1. Hg₂Zn₃Se₂STe₂ (space group P1), P1 ordered phase, 54% dissimilar pairs: hybrid DFT (HSE06) calculated Eg 0.93 eV
2. NaCl₃ (space group R3̄m), [11̄00] axis strained uniaxially by +1%: DSH calculated Eg 5.36 eV
3. Pd₂CuGa (space group P4/mmm), ε_biax = -1.6% in the (001) plane: HISS calculated Eg 0.00 eV
4. In₄BN₄As (space group R3m), at 1 gigapascals: DFT (PBEsol) calculated Eg 0.00 eV
5. GeIn4STe6 (space group P-3m1), -3% biaxial strain in the (0001) plane: DFT-LDA calculated Eg 0.00 eV
6. SnAu₂SbBi₂ (space group Cm): HISS+SOC calculated Eg 0.00 eV
7. MgTa₂S₄ (space group Imm2): TPSSh calculated Eg 0.59 eV
8. Y5ScNi2Zn4 (space group C2/m), +3% biaxial strain in the (001) plane, other dimensions held: hybrid DFT (HSE06) calculated Eg 0.00 eV
9. BaSrIn2Sb2 (space group P-3m1): hybrid DFT (HSE06) calculated Eg 0.00 eV
10. Ti8Fe3Ag (space group P4/mmm): MS-PBEl calculated Eg 0.00 eV
11. UPd2Si2 (space group I4/mmm): hybrid DFT (HSE06) calculated Eg 0.00 eV [expt.: band gap = 0 eV (ThCr2Si2 type, a metal, no gap)]
12. PbTaNbV₂O₁₁ (space group R3m): DFT (r2SCAN) calculated Eg 2.84 eV
13. ordered HgS₀.₈Te₀.₂ (space group I4̄): DFT (PBEsol) calculated Eg 0.00 eV
14. Nb, [001] axis strained uniaxially by -1%: PBEsol+SOC calculated Eg 0.00 eV [expt.: unstrained Nb (Im-3m): band gap = 0 eV (a metal, no gap)]
15. BaSbS₂F (space group P2₁/c): evGW0@r2SCAN calculated Eg 3.26 eV
16. Cu2ZnSiS2Se2 (space group Fmm2), at 8 GPa: evGW0@r2SCAN calculated Eg 2.18 eV
17. AuAsSe4 (space group C2/c): OFR2 calculated Eg 0.63 eV
18. delafossite AgAlO2 (space group R-3m): DSH calculated Eg 3.34 eV [expt.: band gap = 3.2 eV (3-layer polytype, powder, diffuse reflectance)]
19. Y₂Pt₃PdAl₂ (space group P3m1), [0001] axis strained uniaxially by -1%: DFT (r2SCAN) calculated Eg 0.00 eV
20. CaNb₂S₆ (space group C2/m), [100] axis strained uniaxially by -2%: N12-SX calculated Eg 1.78 eV
21. LiAl₂TaO₆ (space group R3̄): M06-HF calculated Eg 12.97 eV
22. Sr₂Mo₂CP₂ (space group C2/m), ε_biax = -1% in the (100) plane: MGGAC calculated Eg 0.00 eV
23. CrAu5 (space group C2/m): BEEF-vdW calculated Eg 0.00 eV
24. FePtF₆ (space group P3̄1c): hybrid DFT (HSE06) (remark: doubtful: the run may have ended in a false, metastable or unconverged electronic or spin state) calculated Eg 0.00 eV
25. Ga₂Se₂Te (space group I4₁md), ε_biax = -0.75% in the (001) plane: GW (G₀W₀@HSE06) calculated Eg 3.15 eV
26. C6H14N8NiO2 (space group P21/c), at 2 GPa: r2SCANh calculated Eg 2.38 eV
27. CBr3F (space group Pnma), at 6 GPa: GLLB-SC calculated Eg 4.91 eV
28. PbB₂HfO₆ (space group R3̄): DFT-LDA calculated Eg 4.04 eV
29. ferruccite (NaBF₄) (space group Cmcm): HSE06@PBE calculated Eg 10.58 eV
30. Na₂Li₂MgZnTe₄ (space group Cm), [010] axis strained uniaxially by +1.2%: hybrid DFT (HSE06) calculated Eg 1.99 eV
31. C₁₀HgMn₂O₁₀ (space group P1̄), at 1.5 gigapascals: optPBE-vdW calculated Eg 2.70 eV
32. Bi2Te3 (space group Imm2): DFT (PBEsol) calculated Eg 0.00 eV [expt.: Bi2Te3 (trigonal, R-3m): band gap = 0.13 eV]